r2SCAN meta-GGA predicts that a (111) slab of HfGe (Cmcm) (slab: large) has an adsorption energy of H by r2SCAN of -0.15 eV. r2SCAN+U predicts that Mg$_{3}$MnO$_{4}$ (Pm-3m) has a volume of 9.8 Å³/atom. r2SCAN+rVV10 predicts that BiGe$_{16}$Te$_{15}$ (R-3m) has a magnetic moment of 0.00 μB/atom. r2SCAN meta-GGA predicts that Zr$_{5}$AgGa$_{3}$ (P6$_{3}$/mcm) has a formation energy of -0.48 eV/atom. r2SCAN meta-GGA gives MgCu$_{3}$ (Pm-3m) a bulk modulus of 112 GPa. r2SCAN with the RPA's correction gives CaPd5 (P6/mmm) a mean energy of a set of vacancies with the RPA's correction of 1.55 eV. r2SCAN meta-GGA gives TaSbO4 (Pna21) a volume of 13.6 Å³/atom. In the lab, TaSbO4 (Pnna) shows a volume of 13.37 Å³/atom (diffraction). r2SCANh predicts that KY$_{2}$PS$_{2}$ (P-3m1) has a magnetic moment of 0.00 μB/atom. r2SCAN meta-GGA predicts that Co$_{3}$Ir (C2/m) has a formation energy of 0.03 eV/atom. r2SCAN meta-GGA gives a (10-11) slab of Cs$_{4}$NaSnWO$_{3}$F$_{9}$ (P3m1) a surface energy of 0.25 J/m2. DFT (PBEsol) predicts that RbTiTe$_{2}$ (R-3m) (remark: the magnetic order is undecided) has a magnetic moment of 0.00 μB/atom. r2SCAN meta-GGA predicts that SrIrO4 (Pbcn) has a density of 6.31 g/cm³, an energy above competing phases of -11 meV/atom and a cohesive energy of 5.03 eV/atom.